formula; symmetry; case; theory; remark; result; measured
IrCo3Si4; R3; +2% uniaxial strain along [0001]; PBE; without LO-TO splitting; top optical phonon 408 cm⁻¹; -
Pd3Cu; #65; -0.8% biaxial strain in the (001) plane; PBEsol; -; "longest distance from Cu to its first shell of neighbours 2.727 Å; strain normal to the (001) plane 0.808 %"; -
Ge2BiSb3Se8; #160; -; LDA; -; energy of formation -0.28 eV per atom; -
pyrolusite (MnO2); -; +2.4% biaxial strain in the (001) plane; r²SCAN; -; "largest spin moment on one atom 2.412 μB; energy relative to the unstrained cell 14.69 meV/atom; mean in-plane stress, positive in tension 10.31 GPa"; unstrained MnO2 (rutile, P42/mnm): ordered moment = 2.34 μB (for Mn, neutron scattering)
cubic HfO2; -; -; MACE-MPA-0 (machine-learned potential); -; volume 10.9 Å³ per atom; volume = 11.15 Å³/atom (diffraction)
RbTlBi2O4; #5; +2% uniaxial strain along [100]; HSE06@PBE; -; computed smallest direct gap 3.182 eV; -
NiTl2O4; Pnma; -; r²SCAN; -; net moment 0.00 μB per atom; -
cubic perovskite BaTiO3; -; -; r²SCAN; -; computed smallest direct gap 2.267 eV; band gap = 3.41 eV (thermal gap from high-temperature equilibrium conductivity (above 600 C), conductivity minimum vs PO2)
CaInAs; P3m1; -; SevenNet-0+D3(BJ) (machine-learned potential); -; volume 26.4 Å³ per atom; -
HfSSe; #10; -1.5% biaxial strain in the (100) plane; PBE+D3(BJ); -; "lattice constant a 5.988 Å; lattice constant b 3.603 Å; lattice constant c 6.225 Å; density 7.161 g/cm³; mean distance to the nearest neighbour 2.569 Å; shortest distance from Se to its first shell of neighbours 2.649 Å"; -
wurtzite GaP; #186; on the lattice of AlP; revPBE+D3(BJ); -; computed band gap 1.49 eV; GaP (wurtzite, P63mc): band gap = 2.13 eV (nanostructure, 4 K)
CdPSe3; -; sheet, +2% biaxial strain in its plane; HSE06@PBE; -; computed smallest direct gap 2.459 eV; -
In2CS; #156; +1% biaxial strain in the (0001) plane; HSE06; -; computed smallest direct gap 0.464 eV; -
HfSiC2; #156; -; PBEsol; -; energy of formation -0.07 eV per atom; -
ordered Ga0.25Al0.75N; #6; +3.6% uniaxial strain along [100]; PBEsol; -; "longest distance from N to its first shell of neighbours 1.970 Å; mean transverse strain -0.867 %"; -
BaCoS2; #129; -; PBE; -; computed band gap 0.00 eV; -